Calculated properties

HfSSe (P3m1, #156), -3% isotropic strain within the (0001) plane; GW (G0W0@r²SCAN); calculated minimum direct band gap: 2.344 eV
HfRuIrAl (F-43m, #216); HSE03; calculated minimum direct band gap: 0.528 eV
Cs2CaS2 (Ibam, #72), at the lattice parameters of Cs2CaSe2; HSE06 hybrid DFT; calculated minimum direct band gap: 3.418 eV
B2PSb (R3m), +1% uniaxial strain along [0001]; CAM-B3LYP; calculated minimum direct band gap: 5.013 eV
2H-YCuO2, -0.5% isotropic strain within the (0001) plane; DD-PBE0; calculated minimum direct band gap: 4.488 eV
Cs2PtF4Cl2 (I4/mmm, #139); MN12-SX; calculated minimum direct band gap: 3.829 eV
In5Ga2P7 (I-4m2, #119); HSE06 hybrid DFT; calculated minimum direct band gap: 1.567 eV; directional harmonic mean hole mass ⟨1/m_h*⟩⁻¹: 0.205 m_e
KLiGeF6 (P312, #149); RS-DDH; calculated minimum direct band gap: 12.66 eV
Hf2PtS6 (P-3m1, #164); HSE06+D3(BJ); calculated minimum direct band gap: 2.053 eV
Zn2Ga3AlO8 (R-3m, #166), +3% isotropic strain within the (0001) plane; MGGAC; calculated minimum direct band gap: 3.399 eV
Hg3SSeTe (Imm2, #44); r²SCAN0; calculated minimum direct band gap: 0.516 eV
CN (Pnnm), +2.4% biaxial strain in the (010) plane, other dimensions held; RS-DDH (remark: doubtful: the cell may not be fully relaxed); calculated minimum direct band gap: 5.674 eV
HgGaI4 (P-1, #2); PBEsol+D3(BJ); calculated minimum direct band gap: 2.058 eV
trigonal Se; HSE06+D3(BJ); calculated minimum direct band gap: 1.821 eV [observed: smallest direct gap = 1.95 eV (at an unstated temperature)]
Mg2SrO3 (P-3m1, #164); r2SCAN meta-GGA; calculated minimum direct band gap: 4.133 eV
YAlO3 (Imma), -1% uniaxial strain along [100]; DD-r²SCANH+SOC; calculated minimum direct band gap: 7.232 eV
AuAlSe2 (P42/m); GW (G0W0@r²SCAN); calculated minimum direct band gap: 4.530 eV
rutile SnO2, -3% equibiaxial strain in (110), other strain components zero; RS-DDH; calculated minimum direct band gap: 4.198 eV [observed: unstrained SnO2 (rutile, P42/mnm): band gap = 3.8 eV (powder, UV-vis-NIR diffuse reflectance)]
NaGe2H3O5 (P1, #1); HSE06 hybrid DFT; calculated minimum direct band gap: 3.367 eV; Hill shear modulus: 13.36 GPa; E_VRH: 35.53 GPa; ν_VRH: 0.329; polycrystalline longitudinal sound velocity: 4.386 km s⁻¹; S-wave velocity of the polycrystalline material: 2.214 km s⁻¹
wurtzite ZnS (P63mc), -1.2% uniaxial strain along [11-20]; r2SCAN meta-GGA; calculated minimum direct band gap: 2.755 eV [observed: unstrained ZnS (2H, P63mc): band gap = 3.91 eV (2 K, gap at Gamma)]
InAlB2N4 (Pm, #6), -2.25% [001] uniaxial strain, lateral dimensions fixed; revPBE0; calculated minimum direct band gap: 4.486 eV
zinc-blende GaSb (F-43m, #216), +2.4% equibiaxial strain in (111), other strain components zero; SCAN0 (remark: doubtful); calculated minimum direct band gap: 0.885 eV [observed: unstrained GaSb (zincblende, F-43m): band gap = 0.81 eV (4 K)]
Sb2SO6 (C2/c, #15); HSE06 hybrid DFT; calculated minimum direct band gap: 4.538 eV
HfZrO4 (I-4m2, #119), at p = 10 GPa; MS-B86bl; calculated minimum direct band gap: 4.693 eV
InScAl3N5 (R3m, #160), at the lattice parameters of InGaAl3N5; PBE0; calculated minimum direct band gap: 3.505 eV
Ag2SnSeTe2 (Cmc21, #36); HSE06 hybrid DFT; calculated minimum direct band gap: 0.534 eV
YIn2GaN4 (P3m1, #156); TPSSh; calculated minimum direct band gap: 1.216 eV
spinel CdIn2O4 (Fd-3m), +2.4% biaxial strain in the (111) plane; DFT (PBEsol); calculated minimum direct band gap: 0.882 eV
In3Ga2P3As2 (Imm2, #44), +2% isotropic strain within the (001) plane; DFT (PBEsol); calculated minimum direct band gap: 0.277 eV
CuCdAlTe3 (Cm); SCAN; calculated minimum direct band gap: 0.789 eV
HgAlSBr (Cm, #8), at the lattice parameters of HgAlSeBr; WC; calculated minimum direct band gap: 2.026 eV
NaLiBe2As2 (P-3m1, #164); B3PW91; calculated minimum direct band gap: 2.998 eV